First-principles data

compound, symmetry, case, functional, average volume per atom [Å3/atom], measured
fcc indium, -, -, PET-OMAD-S (machine-learned potential), 25.6, In (I4/mmm): volume = 26.14 Å³/atom (diffraction)
TiPdSi₂, "Pmn2₁, #31", -, PBE, 14.6, -
RuRhAl₂, "P4/mmm, #123", "ε_[110] = -1%, uniaxial", MACE-MPA-0 (machine-learned potential), 13.5, -
AlAsS₂Se₂, "P4̄, #81", -, PBE+D3(BJ), 26.0, -
MoWP₂Br₂, "P6̄m2, #187", -, LDA, 17.5, -
B2 ZrRu, -, -, r2SCAN, 17.3, volume = 17.16 Å³/atom (diffraction)
LaAgGa3, I-4m2, -, PBE+D3, 20.4, -
Fe3Co2, Fmmm, -, PBEsol, 10.9, -
InNbO₂S₂, "P2₁, #4", +1.6% biaxial strain parallel to (001), PBEsol, 16.1, -
ThCr2Si2-type SrPd₂Sb₂, -, -, PET-MAD-S 1.6 (machine-learned potential), 23.7, -
LiSbSe₂, "R3̄m, #166", -, WC, 22.8, -
10H-zinc sulfide, "P6₃mc, #186", -1.5% biaxial strain parallel to (101̄0), PBE, 19.8, "unstrained ZnS (10-layer polytype, P63mc): volume = 19.76 Å³/atom (diffraction)"